{"formula": "ordered Sn0.25Ge0.25Si0.5", "sg": "I-42d", "xc": "DD-RSH-CAM with spin-orbit coupling", "calculated energy gap [eV]": 0.87}
{"formula": "CrMn4SiB2", "sg": "I4/mcm", "xc": "DFT (r2SCAN)", "calculated energy gap [eV]": 0.00}
{"formula": "zinc beryllium selenide (Zn3BeSe4)", "sg": "I-42m", "xc": "hybrid DFT (HSE06)", "calculated energy gap [eV]": 2.98}
{"formula": "CuAuSiTe3", "sg": "Cc", "xc": "hybrid DFT (HSE06)", "calculated energy gap [eV]": 0.86}
{"formula": "half-Heusler ScPtSb", "sg": "F-43m", "xc": "hybrid DFT (HSE06)", "calculated energy gap [eV]": 0.94}
{"formula": "Ba7SrCaSi12O15(CN2)6N8", "sg": "P1", "xc": "PBE0", "calculated energy gap [eV]": 5.59}
{"formula": "lanthanum scandium aluminum oxide (La4Sc3AlO12)", "sg": "P-1", "xc": "DFT (r2SCAN)", "calculated energy gap [eV]": 4.57}
{"formula": "Sb2TeSe2", "sg": "R-3m", "xc": "hybrid DFT (HSE06)", "calculated energy gap [eV]": 0.73}
{"formula": "ordered Mg0.5Cd0.5S", "sg": "P3m1", "xc": "r²SCAN+rVV10", "calculated energy gap [eV]": 1.70}
{"formula": "TeS2", "sg": "P-3m1", "xc": "HSE06+D3", "calculated energy gap [eV]": 0.51}
{"formula": "barium indium telluride (BaIn4Te7)", "sg": "P4/mbm", "xc": "hybrid DFT (HSE06)", "calculated energy gap [eV]": 0.49}
{"formula": "Sr3GeO", "sg": "Pnma", "xc": "hybrid DFT (HSE06)", "calculated energy gap [eV]": 0.73}
{"formula": "Ca3Mg6SnGeSi3", "sg": "P6_3", "xc": "hybrid DFT (HSE06)", "calculated energy gap [eV]": 0.60}
{"formula": "barium bismuth nitride (Ba3BiN4)", "sg": "Immm", "xc": "DFT (r2SCAN)", "calculated energy gap [eV]": 0.00}
{"formula": "barium lead fluoride (BaPbF6)", "sg": "R-3", "xc": "DD-r²SCANH with spin-orbit coupling", "calculated energy gap [eV]": 7.89}
{"formula": "Th3P4-type Th3As4", "experiment": "band gap 0.43 eV (experimental value quoted from the Gmelin handbook)", "xc": "DFT (r2SCAN)", "calculated energy gap [eV]": 0.55}
{"formula": "Zn3ZrTi2N6", "sg": "Pna21", "xc": "r²SCANh", "calculated energy gap [eV]": 3.44}
{"formula": "lithium palladium silicide (Li2PdSi)", "sg": "R-3m", "xc": "DFT (r2SCAN)", "calculated energy gap [eV]": 0.00}
{"formula": "ZnNi3O5", "sg": "Pbcm", "xc": "r²SCAN+U", "calculated energy gap [eV]": 0.00}
{"formula": "Cs4ZnSnBi2Te2", "sg": "C2", "xc": "hybrid DFT (HSE06)", "calculated energy gap [eV]": 1.33}
{"formula": "ordered BaZr0.75Ti0.25O3", "sg": "P4/mmm", "xc": "DD-r²SCANH with spin-orbit coupling", "calculated energy gap [eV]": 3.98}
{"formula": "Cs2HfWB2O9", "sg": "Pna2_1", "xc": "DFT (r2SCAN)", "calculated energy gap [eV]": 4.48}
{"formula": "TlLa2NbMo2O12", "sg": "P4/nbm", "xc": "G0W0 with spin-orbit coupling", "calculated energy gap [eV]": 4.57}
{"formula": "hafnium zirconium carbide (Hf11Zr4C8)", "sg": "P3m1", "xc": "DFT (r2SCAN)", "calculated energy gap [eV]": 0.00}
{"formula": "MgAl2As2Se", "sg": "Imm2", "xc": "hybrid DFT (HSE06)", "calculated energy gap [eV]": 2.61}
{"formula": "potassium indium selenide (KIn3Se3)", "sg": "Pnnm", "xc": "hybrid DFT (HSE06)", "calculated energy gap [eV]": 1.44}
{"formula": "lutetium tungsten oxide (Lu2W3O12)", "sg": "Pm", "xc": "hybrid DFT (HSE06)", "calculated energy gap [eV]": 5.96}
{"formula": "magnesium aluminum oxide (Mg5Al6O14)", "sg": "P-1", "xc": "DD-RSH-CAM", "calculated energy gap [eV]": 7.65}
{"formula": "CsIn(TeO3)Br2", "sg": "P-1", "xc": "hybrid DFT (HSE06)", "calculated energy gap [eV]": 4.33}
{"formula": "Sc2Hf3BP3", "sg": "P6_3/mcm", "xc": "DFT-PBEsol", "calculated energy gap [eV]": 0.00}
{"formula": "titanium vanadium boride (TiVB2)", "sg": "Amm2", "xc": "DFT-PBEsol", "calculated energy gap [eV]": 0.00}
{"formula": "Mg5Bi2Sb8", "sg": "I4122", "xc": "hybrid DFT (HSE06)", "calculated energy gap [eV]": 1.17}